First-principles data

monoclinic Mg$_{2}$SiGeO$_{6}$ [C2/m] by DFT (PBEsol) => transverse speed of sound in a polycrystal 4.501 km/s, elastic Debye temperature 727.7 K
tetragonal HfAlC$_{2}$ [P4/mmm], uniaxial strain ∥ [001]: +1.2% by MS0 => density of states within about 0.2 eV of the Fermi level 0.571 states/eV per atom, mean Fermi velocity 4.636 10⁵ m/s, energy relative to the unstrained cell 1.226 meV/atom, uniaxial stress, positive in tension 3.132 GPa
cubic Zr$_{2}$MoRh [Fm-3m] by DFT-LDA => density of states within about 0.2 eV of the Fermi level 0.730 states/eV per atom, mean Fermi velocity 4.043 10⁵ m/s
orthorhombic Al$_{3}$PAsSb [C222$_{1}$] by r²SCAN+D3(BJ) (remark: doubtful: it includes the strain energy of another functional's geometry) => formation energy -0.48 eV per atom
orthorhombic AgHSe [Aem2], +3% (100) biaxial strain by SCAN+rVV10 => volume 20.6 Å³ per atom
2H-gold, uniaxial strain ∥ [11-20]: -1% by r²SCAN+D3(BJ) => density of states within about 0.2 eV of the Fermi level 0.276 states/eV per atom, mean Fermi velocity 14.03 10⁵ m/s
Hf2NbC3 [P-3m1], -0.8% uniaxial strain along [0001] by DFT (PBEsol) => volume 11.7 Å³ per atom
tetragonal Ni$_{2}$AuCu [P4/mmm] by DFT-LDA (remark: doubtful: it includes the strain energy of another functional's geometry) => formation energy 0.08 eV per atom
PtSiP2 [P-4m2] by DFT-LDA => elastic constant C13 119.4 GPa, elastic constant C33 233.3 GPa, elastic constant C44 52.79 GPa, Poisson's ratio (Hill average) 0.358, longitudinal speed of sound in a polycrystal 5.281 km/s, transverse speed of sound in a polycrystal 2.481 km/s
trigonal Zn$_{5}$S$_{4}$Te [P3m1], uniaxial strain ∥ [1-100]: -1% by r²SCAN+D3(BJ)-ATM+SOC => theoretical band gap 0.33 eV
tetragonal zinc tin diphosphide [P-4m2], +1.6% (001) biaxial strain by CAM-B3LYP => theoretical band gap 3.59 eV; vs measured: unstrained ZnSnP2 (chalcopyrite, I-42d): band gap = 1.45 eV
tetragonal LaRh$_{2}$NiB [P4/mmm] by DFT (PBEsol) => elastic constant C33 281.7 GPa, elastic constant C44 41.38 GPa, Drude plasma energy (mean over directions) 2.842 eV, Drude plasma energy (in the basal plane) 3.107 eV, Drude plasma energy (along c) 2.218 eV, resistivity times mean free path, ρλ (mean over directions) 38.83 10⁻¹⁶ Ω m²
trigonal Sn$_{2}$Si$_{3}$C$_{4}$Ge [P3m1], uniaxial strain ∥ [11-20]: -0.5% by DFT (PBEsol) => theoretical band gap 0.00 eV
Zr3Ir2PdAl3 [P-62m] by DFT-LDA => density of states within about 0.2 eV of the Fermi level 0.457 states/eV per atom
hexagonal LaIrNi [P-6m2] by r2SCAN meta-GGA (remark: doubtful) => resistivity from phonons at 300 K (in the basal plane) 54.11 μΩ cm, resistivity from phonons at 300 K (along c) 31.36 μΩ cm, electron-phonon coupling constant λ 0.164, electrons' mean free path at 300 K 21.29 nm
monoclinic Sn$_{2}$Nb$_{2}$O$_{7}$ [C2/m] by r2SCAN meta-GGA => mean distance from Nb to its 4 nearest neighbours 1.886 Å
orthorhombic InAl$_{4}$N$_{5}$ [Imm2] by DFT-LDA => electron effective mass 0.32 electron masses
Sc6InYN8 [R3m] by r2SCAN meta-GGA => hole mass (harmonic mean over directions) 0.403 m_e
ZrAl2Ga [P4/mmm], on the lattice of ZrZn2Ga by DFT (PBEsol) => resistivity from phonons at 300 K (in the basal plane) 11.07 μΩ cm, resistivity from phonons at 300 K (along c) 9.803 μΩ cm, electron-phonon coupling constant λ 0.452, electrons' mean free path at 300 K 8.916 nm
trigonal AsSeBr [P3m1] by PET-OMat-S+D3(BJ) (machine-learned potential) => lowest optical phonon at the zone centre (negative if imaginary) 85.37 cm⁻¹, mean lattice thermal conductivity at 300 K 3.208 W/(m K), lattice thermal conductivity across the c axis at 300 K 4.541 W/(m K), lattice thermal conductivity along the c axis at 300 K 0.542 W/(m K), mean lattice thermal conductivity at 300 K with a single isotope of each element 3.224 W/(m K)
cubic Ti$_{3}$Ga [Pm-3n] by DFT-LDA => volume 15.1 Å³ per atom; vs measured: Ti3Ga (P63/mmc): volume = 16.54 Å³/atom (diffraction)
tetragonal NbNi [P4/mmm], lattice fixed to that of VNi by DFT-LDA => theoretical band gap 0.00 eV
BaMg2As2 [I4/mmm] by r2SCAN meta-GGA => volume 25.9 Å³ per atom
tetragonal KNaCdSnS$_{4}$ [I-4] by DFT (PBEsol) => theoretical smallest direct gap 1.908 eV